Calculated properties

* RuRh (space group C2/m, no. 12), -1.6% biaxial strain in the (100) plane: DFT-PBE mean atomic volume 13.6 A^3/atom
* Pb2TiRuO6 (space group I4/m, no. 87), -0.8% uniaxial strain along [001]: DFT-PBEsol mean atomic volume 12.0 A^3/atom
* ordered Ta1.5Nb0.5O5 (space group Pm, no. 6): PET-OMat-S (machine-learned potential) mean atomic volume 14.2 A^3/atom
* platinum disulfide (PtS2) (space group P-3m1, no. 164), -1% uniaxial strain along [11-20]: PBE+D3(BJ) mean atomic volume 17.3 A^3/atom [observed: unstrained PtS2 (P-3m1): volume 18.26 Å³/atom (diffraction)]
* ZrSiN2O (space group Cm, no. 8): DFT-PBE mean atomic volume 14.6 A^3/atom
* ordered ScIn0.5Ga0.5O3 (space group P-6m2, no. 187): MACE-MPA-0 (machine-learned potential) mean atomic volume 12.4 A^3/atom
* tausonite (strontium titanate), started as Pm-3m: DFT (LDA) mean atomic volume 11.5 A^3/atom [observed: volume 11.85 Å³/atom (diffraction)]
* InGaNAs (space group R3m, no. 160), +1% biaxial strain in the (11-20) plane: DFT (LDA) mean atomic volume 18.3 A^3/atom
* 4H-silicon carbide, -1.6% biaxial strain in the (0001) plane: EDIP (force field) mean atomic volume 10.1 A^3/atom [observed: unstrained SiC (24-layer polytype, R3m): volume 10.37 Å³/atom (diffraction)]
* polar orthorhombic hafnium oxide (space group Pca21, no. 29), +1.6% biaxial strain in the (010) plane: PET-OMat-S (machine-learned potential) mean atomic volume 11.5 A^3/atom [observed: unstrained HfO2 (P21/c): volume 11.53 Å³/atom (diffraction)]
* B1 scandium nitride: r2SCAN+rVV10 mean atomic volume 11.4 A^3/atom [observed: volume 11.39 Å³/atom (diffraction)]
* FeCo2 (space group R3m): DFT-PBEsol mean atomic volume 11.0 A^3/atom
* hafnium germanate (HfGeO4) (space group P-421m, no. 113): DFT-r2SCAN mean atomic volume 10.8 A^3/atom [observed: HfGeO4 (I41/a): volume 10.34 Å³/atom (diffraction)]
* RuCoNi3Al5 (space group Amm2), +3% uniaxial strain along [010]: PET-OMat-S (machine-learned potential) mean atomic volume 12.5 A^3/atom
* Cu2BiGaO4 (space group P-3m1, no. 164): MACE-MPA-0 (machine-learned potential) mean atomic volume 14.2 A^3/atom
* Cd2SSe (space group P3m1): PET-OMat-S (machine-learned potential) mean atomic volume 28.0 A^3/atom
* Pr2CuO4 (space group I4/mmm): DFT-PBEsol mean atomic volume 12.8 A^3/atom [observed: volume 13.69 Å³/atom (diffraction)]
* CdMg2SeTe2 (space group P3m1): DFT-PBE mean atomic volume 32.3 A^3/atom
* Cs3K3MnO4 (space group P63mc, no. 186): PBE+U mean atomic volume 23.5 A^3/atom
* SiGe7 (space group P-43m), +1% biaxial strain in the (110) plane: DFT-r2SCAN mean atomic volume 22.9 A^3/atom
* Pb7C3Ge4 (space group R3m, no. 160): PET-MAD-S 1.6 (machine-learned potential) mean atomic volume 26.3 A^3/atom
* AlB3Sb4 (space group P-43m, no. 215): revTPSS mean atomic volume 20.8 A^3/atom
* Cd3STe2 (space group I-4m2, no. 119), -1% biaxial strain in the (100) plane: DFT-PBE mean atomic volume 31.9 A^3/atom
* rhombohedral KNbO3 (space group R3m): RPBE mean atomic volume 14.1 A^3/atom [observed: KNbO3 (P4mm): volume 12.98 Å³/atom (diffraction)]